1. KMg(CO3)(HCO3)·H2O (P1, triclinic): PBE0 formation enthalpy -1.62 eV/atom
2. potassium strontium molybdenum oxide (KSrMo2O6) (I-4m2, tetragonal): r2SCAN+U magnetic moment 0.00 μB per atom
3. iron(III) arsenate (P3121, trigonal): PBE largest atomic magnetic moment 3.56 Bohr magnetons, spontaneous magnetization 0.00 T, energy of the lowest non-ferromagnetic order relative to the ferromagnetic state -47 meV per magnetic atom [experiment: FeAsO4 (P21/c): ordered moment = 4.01 μB (for Fe, 4.2 K, time-of-flight neutron powder diffraction)]
4. SrCm2HfO6 (P21): HSE06 computed E_g (direct) 5.02 eV
5. cerium technetium silicide (Ce2TcSi3) (P6/mmm, hexagonal): PBE computed band gap E_g 0.00 eV
6. cesium sodium sulfide (CsNa5S3) (P-3m1, trigonal): r²SCAN calculated density 2.36 g/cm3, formation energy with respect to competing phases 48 meV/atom, atomisation energy per atom 2.89 eV/atom
7. Cs3TlAt2I2 (Fm-3m, cubic): HSEsol computed band gap E_g 3.06 eV
8. LaPt2Al2 intermetallic (I4/mmm, tetragonal): PBEsol volume per atom 19.3 Å^3/atom
9. gadolinium palladium boride (GdPd3B) (Pm-3m, cubic): r²SCAN calculated density 10.11 g/cm3, formation energy with respect to competing phases 153 meV/atom, atomisation energy per atom 5.09 eV/atom, N(E_F) 0.57 per eV per atom
10. Bi2AuO4Br (P4/mbm, tetragonal): r2SCAN+rVV10 volume per atom 17.2 Å^3/atom
11. ytterbium aluminum oxide (Yb2Al4O) (P-6m2, hexagonal): r²SCAN G 52.7 GPa, Young's modulus of elasticity 125 GPa
12. K2Ga2O(BO3)2 (P321, trigonal): HSE06 volume per atom 14.4 Å^3/atom [experiment: volume = 14.15 Å³/atom (diffraction)]